Calculations on GaVO4 [I-4] (at 4 GPa) with HSE06 yield a volume of 15.1 Å³/atom. With r²SCAN, we obtain for BaGe₂PdSi [I4mm, #107] a formation energy of -0.55 eV/atom. With PBEsol, we obtain for trigonal Ga<sub>4</sub>N<sub>3</sub>As [P3m1] a resistivity at 300 K of 49.4 μΩ cm. Calculations on monoclinic Ti<sub>2</sub>Ru<sub>2</sub>C<sub>3</sub> [C2/m] with r²SCAN yield a calculated band gap of 0.00 eV. With r²SCAN, we obtain for rhombohedral Cd<sub>3</sub>Be<sub>2</sub>S<sub>4</sub>Te [R3m] a lowest optical phonon at the zone centre (negative if imaginary) of 29.96 cm⁻¹. Calculations on tetragonal Al<sub>3</sub>AsSb<sub>2</sub> [I-4m2] with optB86b-vdW yield a hole mass (harmonic mean over directions) of 0.183 m_e, a shear modulus (Hill average) of 31.20 GPa, a Young's modulus (Hill average) of 79.08 GPa, an elastic constant C11 of 104.6 GPa and an elastic constant C12 of 23.48 GPa. Calculations on tetragonal Hf<sub>2</sub>MoAg [P4/mmm] with r²SCAN yield a resistivity at 300 K of 21.6 μΩ cm. With HSE06, we obtain for SrAuSi [P63/mmc] a density of states within about 0.2 eV of the Fermi level of 0.579 states/eV per atom. With PBEsol, we obtain for Ca2AgGaTe4 [I-42m] (remark: without LO-TO splitting) a highest zone-center phonon of 210 cm-1. Calculations on HfSnSe2Te2 [P3m1] with LDA (VWN) yield a calculated band gap of 0.00 eV. With PBEsol, we obtain for rhombohedral SrTiO<sub>3</sub> [R-3c] a mean electronic relative permittivity of 6.321, a long-wavelength refractive index (mean over directions) of 2.514 and a birefringence (extraordinary less ordinary index) of -0.007. Experimentally, SrTiO3 (Pm-3m) has an electronic permittivity of 5.8 (powder, infrared reflectivity fit) and a refractive index of 2.2907 (at 1400 nm). Experimentally, SrTiO3 (phase not stated) has a size of the birefringence of 0.0024 (single crystal, fully 18O-substituted, approximate low-temperature maximum, under 1.40 kV/cm along [110], rotating analyzer). Calculations on BaSr2Si6 [R-3] with PBEsol yield a density of states within about 0.4 eV of the Fermi level of 0.282 states/eV per atom, a shear modulus (Hill average) of 38.85 GPa, a Young's modulus (Hill average) of 95.43 GPa, a highest zone-centre vibration of the computed cell of 418.0 cm⁻¹, an energy of mixing from BaSi2 and SrSi2 in the P-3m1 structure of 4.643 meV/atom and a Poisson's ratio (Hill average) of 0.228. With MACE-MPA-0+D3(BJ) (machine-learned potential), we obtain for rhombohedral CaAgSeCl [R-3m] an elastic constant C44 of 20.04 GPa and a Poisson's ratio (Hill average) of 0.308. With PBEsol, we obtain for rhombohedral In<sub>4</sub>AlAsP<sub>4</sub> [R3m] a formation energy of -0.25 eV/atom. Calculations on monoclinic ZrWSn<sub>2</sub>Se<sub>8</sub> [C2/m] with r²SCAN yield a density of states within about 0.4 eV of the Fermi level of 0.420 states/eV per atom and a highest zone-centre vibration of the computed cell of 223.8 cm⁻¹. Calculations on hexagonal HfAuZn<sub>4</sub> [P6/mmm] with SevenNet-0 (machine-learned potential) yield a shear modulus (Hill average) of 23.00 GPa, a Young's modulus (Hill average) of 64.89 GPa, an elastic constant C11 of 176.9 GPa, an elastic constant C12 of 106.7 GPa, an elastic constant C13 of 85.02 GPa and an elastic constant C33 of 180.8 GPa. With rVV10, we obtain for trigonal Ti<sub>2</sub>TaS<sub>5</sub>Se [P3m1] (at 3 GPa) a lowest optical phonon at the zone centre (negative if imaginary) of 35.22 cm⁻¹. Calculations on trigonal VMn<sub>3</sub>Ge<sub>2</sub>C<sub>2</sub> [P3m1] with LDA yield a magnetic moment of 0.62 μB/atom. Calculations on trigonal CsLiZrF<sub>6</sub> [P312] with r²SCAN yield a formation energy of -3.66 eV/atom. With PBEsol, we obtain for ClLi₂RbSe [I4mm, #107] a static dielectric constant of 8.6. Calculations on Ac4N2O2BrCl [C222] with PBEsol yield a volume of 23.7 Å³/atom. Calculations on Hg4ZnSe2Te3 [R3m] (-2% biaxial strain in the (11-20) plane) with PBEsol yield a lowest optical phonon at the zone centre (negative if imaginary) of 15.52 cm⁻¹. With PBEsol, we obtain for trigonal Na<sub>6</sub>OSe<sub>2</sub> [P-3m1] an electron effective mass of 0.20 m_e. With OFR2, we obtain for tetragonal W<sub>2</sub>CoRu<sub>5</sub> [I4/mmm] a volume of 13.6 Å³/atom.